Computed values

formula & space group & system & observed & method & remark & result \\
\hline
bcc tantalum & - & - & bulk modulus = 200 GPa (300 K) & optB88-vdW & - & compression modulus 196 GPa \\
WMoO6 & P4mm & Nb substituting for W, 1 in 4 & - & DFT (LDA) & - & lattice parameter a 5.293 angstrom; cell parameter along the c axis 3.917 angstrom; average distance from the dopant site to its 6 nearest neighbors 1.965 angstrom; volumetric strain based on volume per atom 1.011 % \\
Y₃Au₄ & R-3 & neutral yttrium-site vacancy, supercell size: 28 atoms & - & DFT-PBEsol & - & N(E) within ~0.4 eV of E_F 0.678 states/eV per atom \\
Ni₂CuAl₃ & Cmmm & - & - & EAM (force field) & - & average volume per atom 13.5 Å3/atom \\
Hf₂ZrSnS₈ & C2/m & - & - & DFT-PBE & - & calculated band gap E_g 0.00 eV \\
(11-20)-oriented Zr₂CSn MAX phase surface & - & d_slab = 8.4 Å & - & DFT (r2SCAN) & - & N(E) within ~0.2 eV of E_F 0.468 states/eV per atom \\
(100)-oriented ScVSi₂ surface & Pmn2₁ & d_slab = 5.4 Å & - & rSCAN & - & work function 3.97 eV \\
tetragonal PbTiO3 & P4mm & - & volume = 12.62 Å³/atom (298 K, diffraction) & PET-OMat-S (machine-learned potential) & doubtful: it relaxed to a cell whose proportions differ from the given one's by over 8% & average volume per atom 14.0 Å3/atom \\
(11-20)-oriented NiTeSe surface & P3m1 & d_slab = 7.4 Å & - & DFT-PBEsol & - & N(E) within ~0.2 eV of E_F 0.639 states/eV per atom \\
BaCaZrTiO₆ & F-43m & - & - & SevenNet-0 (machine-learned potential) & - & formation energy per atom -3.14 eV atom⁻¹ \\
(11-20)-oriented HgZnSe₂ surface & P3m1 & d_slab = 8.5 Å & - & DFT (LDA) & - & electron affinity χ 4.81 eV \\
Mg₂GeSiN₄ & Pc & - & - & DFT-PBEsol & - & average volume per atom 11.2 Å3/atom \\